DFT results

PBEsol run on Ru2NiPtSi2 (space group P4/mmm, #123) finished: density of states within about 0.2 eV of the Fermi level = 0.823 states/eV per atom, shear modulus (Hill average) = 101.7 GPa, Young's modulus (Hill average) = 268.1 GPa, elastic constant C11 = 356.6 GPa, elastic constant C12 = 176.8 GPa, elastic constant C13 = 191.6 GPa
revTPSS run on Rh3NiCu2 (space group P4mm, #99) finished: density of states within about 0.2 eV of the Fermi level = 1.249 states/eV per atom
PBEsol run on VAu3 (space group Pm-3m) finished: density of states within about 0.2 eV of the Fermi level = 0.884 states/eV per atom, mean Fermi velocity = 2.878 10⁵ m/s, spin polarisation near the Fermi level = 40.06 %, largest spin moment on one atom = 2.641 μB
LDA (VWN) run on AuAg4In (space group Cmmm) finished: density of states within about 0.2 eV of the Fermi level = 0.281 states/eV per atom
mBEEF run on Nb2Cu (space group P63/mmc, #194), at 10 GPa finished: density of states within about 0.2 eV of the Fermi level = 0.817 states/eV per atom
r2SCAN run on Mo4GaGeC2 (space group P-6m2, #187), -4.5% uniaxial strain along [0001] finished: density of states within about 0.2 eV of the Fermi level = 0.492 states/eV per atom, energy relative to the unstrained cell = 14.51 meV/atom, uniaxial stress, positive in tension = -7.139 GPa
PBEsol run on NbCo4Al3 (space group I4/mmm, #139), +1% biaxial strain in the (001) plane finished: density of states within about 0.2 eV of the Fermi level = 0.438 states/eV per atom, spin polarisation near the Fermi level = 52.13 %, largest spin moment on one atom = 0.572 μB, energy relative to the unstrained cell = 2.031 meV/atom, mean in-plane stress, positive in tension = 2.914 GPa
HISS run on CdPt5Pd2 (space group I4/mmm, #139) finished: density of states within about 0.2 eV of the Fermi level = 0.592 states/eV per atom
PBEsol run on Zr8MnNi (space group C2/m, #12), +1.5% uniaxial strain along [010] finished: density of states within about 0.2 eV of the Fermi level = 1.241 states/eV per atom, energy relative to the unstrained cell = 1.762 meV/atom, uniaxial stress, positive in tension = 1.901 GPa
r2SCAN run on SrLaPt2P2 (space group P-3m1, #164), +1% biaxial strain in the (0001) plane finished: density of states within about 0.2 eV of the Fermi level = 0.199 states/eV per atom, energy relative to the unstrained cell = 3.622 meV/atom, mean in-plane stress, positive in tension = 2.661 GPa
TM run on Ti2CoNiSi2 (space group R3m), +3% biaxial strain in the (0001) plane (remark: doubtful: the average over energy may be far from the value at the Fermi level itself, and can even change the other way) finished: density of states within about 0.2 eV of the Fermi level = 0.758 states/eV per atom
vdW-DF2 run on ScRuZn5 (space group P4/mmm, #123) finished: density of states within about 0.2 eV of the Fermi level = 0.679 states/eV per atom
HSEsol run on TiNi5 (space group C2/m) finished: density of states within about 0.2 eV of the Fermi level = 0.483 states/eV per atom
r2SCAN run on Cd2Pb2Sb3P (space group C2, #5), on the lattice of Cd2Ge2Sb3P finished: density of states within about 0.2 eV of the Fermi level = 0.419 states/eV per atom
HSEsol run on Sc5Ag4Cd (space group P4/mmm, #123) finished: density of states within about 0.2 eV of the Fermi level = 0.570 states/eV per atom
PBEsol run on ordered Y2S0.5Te2.5 (space group C2/m, #12), on the lattice of Sc4STe5 finished: density of states within about 0.2 eV of the Fermi level = 0.338 states/eV per atom
PBEsol run on NbNi8 (space group I4/mmm, #139), +1.5% biaxial strain in the (100) plane finished: density of states within about 0.2 eV of the Fermi level = 1.319 states/eV per atom, spin polarisation near the Fermi level = -20.48 %, largest spin moment on one atom = 0.136 μB, energy relative to the unstrained cell = 6.021 meV/atom, mean in-plane stress, positive in tension = 5.978 GPa
PBEsol run on TaIr2 (space group Cmmm, #65) finished: density of states within about 0.2 eV of the Fermi level = 0.487 states/eV per atom
LDA run on MgLaIrGe2 (space group I-4m2, #119), +3.6% uniaxial strain along [001] finished: density of states within about 0.2 eV of the Fermi level = 0.509 states/eV per atom
mBEEF run on MnPt7 (space group Cmmm, #65), +1.5% biaxial strain in the (001) plane, other dimensions held finished: density of states within about 0.2 eV of the Fermi level = 1.052 states/eV per atom, spin polarisation near the Fermi level = 11.36 %, largest spin moment on one atom = 4.144 μB
LDA run on CrNi3 (space group Pmmm, #47) finished: density of states within about 0.2 eV of the Fermi level = 1.334 states/eV per atom, mean Fermi velocity = 2.414 10⁵ m/s, largest spin moment on one atom = 0.000 μB
HISS run on Y4PdAu2Zn (space group R-3m), +2% uniaxial strain along [11-20] finished: density of states within about 0.2 eV of the Fermi level = 0.425 states/eV per atom
LAK run on Cu3Ga (space group Fm-3m, #225), on the lattice of Co3Ga finished: density of states within about 0.2 eV of the Fermi level = 0.256 states/eV per atom, mean Fermi velocity = 12.22 10⁵ m/s
PBEsol run on FePt (space group R-3m) finished: density of states within about 0.2 eV of the Fermi level = 0.764 states/eV per atom, mean Fermi velocity = 4.432 10⁵ m/s, spin polarisation near the Fermi level = -49.30 %, largest spin moment on one atom = 2.828 μB, energy relative to the P4/mmm structure = 112.2 meV/atom [measured: FePt (P4/mmm): ordered moment 2.8 μB (for Fe)]